SnCdO2 (P4mm), at 4.5 GPa / PBE (remark: doubtful: the gap is so narrow that the bands may be inverted) / hole conductivity effective mass (directional harmonic mean): 0.475 m0
Ge2ZnH6 (I4/mmm) / PBEsol / formation energy per atom: 0.47 eV/atom
Mg4HfTiSe8 (P2221) / r2SCAN (remark: doubtful) / average electron effective mass: 1.21 m0
ferroelectric lithium metaniobate (No. 161), under uniaxial strain of -0.8% in the [0001] direction / PBEsol / static dielectric constant: 39.3 [experiment: unstrained LiNbO3 (R3c): static permittivity = 28 (single crystal, 298 K, component along modulating field)]
TiGeSi (No. 15) / r2SCAN / DOS near E$_F$ (about ±0.2 eV): 0.341 states/eV per atom
Ca2In2O5 (Ima2), -0.5% biaxial strain in the (001) plane / PBE (remark: doubtful) / hole conductivity effective mass (directional harmonic mean): 0.914 m0
SnSi$_7$ (No. 25), under 2 GPa / HSE06 (remark: doubtful: the step to a band edge, which was taken from another method's bands, may not hold here) / calculated energy band gap: 0.77 eV
AgNi (No. 123), under uniaxial strain of -2.4% in the [001] direction / r2SCAN / DOS near E$_F$ (about ±0.2 eV): 1.068 states/eV per atom / mean carrier speed at the Fermi energy: 3.347 10⁵ m/s / near-E$_F$ spin polarization: -68.09 % / largest local magnetic moment (spin contribution): 0.411 μB
WNbSe$_2$Te$_2$ (No. 156) / LDA (remark: doubtful: it includes the strain energy of another functional's geometry) / formation energy per atom: -0.48 eV/atom
C (carbon), nanosheet, uniaxially strained in-plane by -1%, normal to a shortest lattice vector / rSCAN / lowest ω$_{opt}$(Γ) (< 0 if imaginary): 897.6 cm^-1
NdAlSi (I41md), +3% biaxial strain in the (001) plane, other dimensions held / PBE / net spin moment: 1.14 μB per atom [experiment: unstrained NdAlSi (noncentrosymmetric tetragonal I4_1md, I41md): saturation moment per atom = 0.9667 μB (single crystal, in a saturating field, 2 K, magnetometry)]
TaCu (Pm-3m), started as CsCl type / MS2 / calculated energy band gap: 0.00 eV